First-principles data

[r2SCAN] Mn2NaO3 in C2/m: density = 4.75 g/cm³, cohesive energy = 4.63 eV/atom, states at Fermi level = 0.112 per eV per atom
[r2SCAN] IrY2Ge6 in Amm2: net magnetic moment = 0.00 μB/atom
[r2SCAN+rVV10] BaZn2Sb2 in I4/mmm: calculated band gap = 0.00 eV
[HSEsol] CsNa2Zn3Sb3 in P-62m: calculated band gap = 1.06 eV
[a learned potential, on a structure that the potential relaxed and DFT didn't] Bi2Ca in I4/mmm: volume by a learned potential, on a structure that it relaxed and DFT didn't = 31.29 Å³ per atom, formation energy by a learned potential, on a structure that it relaxed and DFT didn't = -0.472 eV per atom, energy above rivals by a learned potential, on a structure that it relaxed and DFT didn't = 134 meV per atom; vs lab value: Bi2Ca (Cmcm): volume 30.82 Å³/atom (diffraction)
[r2SCAN] Pt3Ac2Si in P6/mmm: net magnetic moment = 0.00 μB/atom
[PBEsol] Zn2RaLi2O4 in C2/m: net magnetic moment = 0.00 μB/atom
[r2SCAN] YbAs2 in Cmcm: density = 8.50 g/cm³, energy above competing phases = 15 meV/atom, cohesive energy = 3.51 eV/atom, states at Fermi level = 0.54 per eV per atom
[r2SCAN+rVV10] HoS in Fm-3m: volume = 20.3 Å³/atom; vs lab value: volume 20.10 Å³/atom (diffraction)
[r2SCAN] Zr6Li5As8 in R-3m: net magnetic moment = 0.00 μB/atom
[r2SCAN+rVV10] Ra3In2O5Cl2 in I4/mmm: calculated band gap = 1.86 eV
[PBE] HfNb2N2 in R-3m: density = 10.04 g/cm³, energy above competing phases = 93 meV/atom, cohesive energy = 7.32 eV/atom, states at Fermi level = 0.43 per eV per atom
[PBE] Ta5USi3 in Fmmm: net magnetic moment = 0.21 μB/atom
[r2SCAN+rVV10] TlSnSbO6 in P-421m: net magnetic moment = 0.00 μB/atom
[r2SCAN+U] La2Ga2VO7F in P4bm: net magnetic moment = 0.00 μB/atom
[DD-RSH-CAM with spin-orbit coupling] GaLuO3 in P63/mmc: calculated band gap = 5.62 eV
[r2SCAN] Hg2La2O2Te3 in I-4m2: density = 7.41 g/cm³, energy above competing phases = 47 meV/atom, cohesive energy = 4.24 eV/atom
[r2SCAN] Mn2Y3N5 in Immm: density = 5.94 g/cm³, energy above competing phases = 61 meV/atom, cohesive energy = 5.63 eV/atom, states at Fermi level = 0.04 per eV per atom
[r2SCAN+U] CuCrO4 in P4/nmm: volume = 15.8 Å³/atom
[r2SCAN] Ni6MgCa3B2 in R-3m: formation energy = -0.27 eV/atom
[r2SCAN+U] NiBaLi2O4 in I-42m (remark: the crystal is unstable): energy to give off O2 = -0.55 eV per molecule
[PBE] LiSiB6 in Immm: calculated least direct gap = 2.49 eV
[HSE06] TaHgO3 in P-31m: calculated band gap = 3.26 eV
[HSE06] BiMgNa in Pnma: calculated least direct gap = 0.55 eV